{"formula": "Al2GaP4Sc", "sg": "P4/mmm, No. 123", "case": "+2% biaxial strain in the (001) plane", "xc": "GFN1-xTB (tight binding)", "volume [Å^3/atom]": 18}
{"formula": "GePt4Si", "sg": "C2/m, No. 12", "xc": "GGA-PBE", "volume [Å^3/atom]": 16}
{"formula": "NbO6VW", "sg": "Cm, No. 8", "xc": "GGA-PBE", "volume [Å^3/atom]": 12}
{"formula": "NbSe2Te2W", "sg": "P-6m2, No. 187", "xc": "rev-vdW-DF2", "volume [Å^3/atom]": 23}
{"formula": "AlIn3O6", "sg": "R3, No. 146", "xc": "MACE-MPA-0 (machine-learned potential)", "volume [Å^3/atom]": 12}
{"formula": "Sr2Ir2O5", "sg": "P4/mmm", "xc": "MACE-MPA-0 (machine-learned potential)", "volume [Å^3/atom]": 14}
{"formula": "hcp thulium", "case": "-1% uniaxial strain along [11-20]", "measured": "unstrained Tm (P63/mmc): volume = 30.10 Å³/atom (diffraction)", "xc": "PET-OMat-S (machine-learned potential)", "volume [Å^3/atom]": 30}
{"formula": "Ga4S2SeTe", "sg": "P3m1, No. 156", "xc": "PBE+D3(BJ)", "volume [Å^3/atom]": 24}
{"formula": "MoPt2S8Sn", "sg": "C2/m, No. 12", "xc": "GGA-PBE", "volume [Å^3/atom]": 22}
{"formula": "Cl2Sb2ScTa", "sg": "P2/m, No. 10", "xc": "PBE+D3(BJ)", "volume [Å^3/atom]": 23}
{"formula": "Cs2AuPI6", "sg": "P4/mmm", "xc": "GGA-PBEsol", "volume [Å^3/atom]": 37}
{"formula": "WC-type NbN", "sg": "P-6m2", "measured": "volume = 10.44 Å³/atom (diffraction)", "xc": "GGA-PBEsol", "volume [Å^3/atom]": 11}